Simulation summary

SrAgAuSnS4 [C2]
functional: r2SCAN meta-GGA
V/N: 25.0 Å^3/atom

BaYNO [Pca21]
functional: HSE06 hybrid DFT
V/N: 20.9 Å^3/atom

Nb2Cr3Mo [R-3m]
functional: HSE06 hybrid DFT
V/N: 14.4 Å^3/atom

Mg4Pd5Bi [P4/mmm]
functional: r2SCAN meta-GGA
V/N: 16.8 Å^3/atom

Ti2Al3 [I4/mmm]
functional: EAM (force field)
remark: doubtful: it relaxed to a cell whose proportions differ from the given one's by over 8%
V/N: 16.5 Å^3/atom

FeCoNi6 [Fm-3m]
functional: GAM
V/N: 11.2 Å^3/atom

cubic RbPbBr3 [Pm-3m]
functional: GGA-PBEsol
V/N: 40.3 Å^3/atom

Ca2Ga2O5 [Ima2]
functional: GGA-PBEsol
V/N: 12.1 Å^3/atom

NiAuSn3 [P21/c]
functional: SevenNet-0 (machine-learned potential)
V/N: 21.4 Å^3/atom

tetragonal BaNi2P4
functional: PET-OMat-S (machine-learned potential)
V/N: 17.8 Å^3/atom

Ag2GaAl6 [C2/m]
functional: GGA-PBEsol
V/N: 16.5 Å^3/atom

Pd4Au4Bi [C2/m]
functional: GGA-PBEsol
V/N: 16.7 Å^3/atom

Pd3AuBi2Sb6 [R-3]
functional: GGA-PBEsol
V/N: 23.7 Å^3/atom

L12 TaIr3 [Pm-3m]
functional: r2SCAN meta-GGA
V/N: 14.9 Å^3/atom
measured: volume 14.70 Å³/atom (diffraction)

Cs3RbLi4Si2O8 [P1]
functional: r2SCAN meta-GGA
V/N: 15.4 Å^3/atom

CsLaTe2 [R3m]
functional: HSE06 hybrid DFT
V/N: 43.8 Å^3/atom

Ba2Se3 [P-1]
functional: PET-OMat-S+D3(BJ) (machine-learned potential)
V/N: 33.8 Å^3/atom

NiTi martensite
functional: EAM (force field)
remark: doubtful: it relaxed to a cell whose proportions differ from the given one's by over 8%
V/N: 14.2 Å^3/atom
measured: volume 13.64 Å³/atom (diffraction)

Zn2GaNO2 [Cmc21]
functional: r2SCAN meta-GGA
V/N: 11.8 Å^3/atom

LaCoAs2 [P4/nmm]
functional: r2SCAN meta-GGA
remark: doubtful
V/N: 20.4 Å^3/atom

Ni2Cu4Al [R3m]
functional: GGA-PBEsol
V/N: 11.5 Å^3/atom

RuBiO4 [P21/c]
functional: r2SCAN meta-GGA
V/N: 12.4 Å^3/atom

Y6P2Sb3As [Cm]
functional: PET-OMAD-S (machine-learned potential)
V/N: 25.4 Å^3/atom

PbGe3Se3Te [Cm]
functional: GGA-PBEsol
V/N: 24.5 Å^3/atom